DFT-HSE06 gives M'-YTaO4 (P2/c) a calculated minimum direct band gap of 6.15 eV, a ρ of 7.53 g/cm³ and a decomposition energy (negative if stable) of -61 meV/atom. Experimentally, YTaO4 (C2/c) has a band gap of 5.0 eV (transmittance). Experimentally, YTaO4 (M' monoclinic, P2/c) has a density of 7.55 g/cm³ (lightly doped phosphor). DFT-HSE06 predicts that Mg14Cd10Zn3Se26 (R3m, #160) has a calculated minimum direct band gap of 2.27 eV. DFT-HSE06 predicts that SrBe4O5 (Pnna, #52) has a calculated minimum direct band gap of 6.32 eV. DFT-HSE06 predicts that Ba4LaAsS4 (I4/m, #87) has a calculated minimum direct band gap of 1.51 eV and a calculated E_gap with SO coupling of 1.49 eV. DFT-HSE06 gives Li3GdN2 (Ia-3, #206) a calculated minimum direct band gap of 3.28 eV and a calculated E_gap with SO coupling of 3.02 eV. DFT-HSE06 gives Rb2LaTi2O6F (I4/mmm, #139) a calculated minimum direct band gap of 4.43 eV, a calculated E_gap with SO coupling of 4.00 eV, a ρ of 5.02 g/cm³ and a decomposition energy (negative if stable) of 27 meV/atom. r²SCAN+D4 predicts that LiGeSeS (P21) has a calculated minimum direct band gap of 2.03 eV. DFT-HSE06 gives PbSbTeSeI (R-3m, #166) a calculated minimum direct band gap of 0.80 eV. HSE06+D3 predicts that Si2As4Se (Pnma) has a calculated minimum direct band gap of 0.85 eV, a calculated E_gap with SO coupling of 0.82 eV, a ρ of 4.41 g/cm³ and a decomposition energy (negative if stable) of 138 meV/atom. DFT-HSE06 gives Ta3Co3GaSiAs (C2221) a calculated minimum direct band gap of 1.34 eV. DFT-HSE06 predicts that In4Se5S (Imm2, #44) has a calculated minimum direct band gap of 0.76 eV. DFT-HSE06 predicts that Ge3I4Br2 (Fdd2, #43) has a calculated minimum direct band gap of 2.88 eV.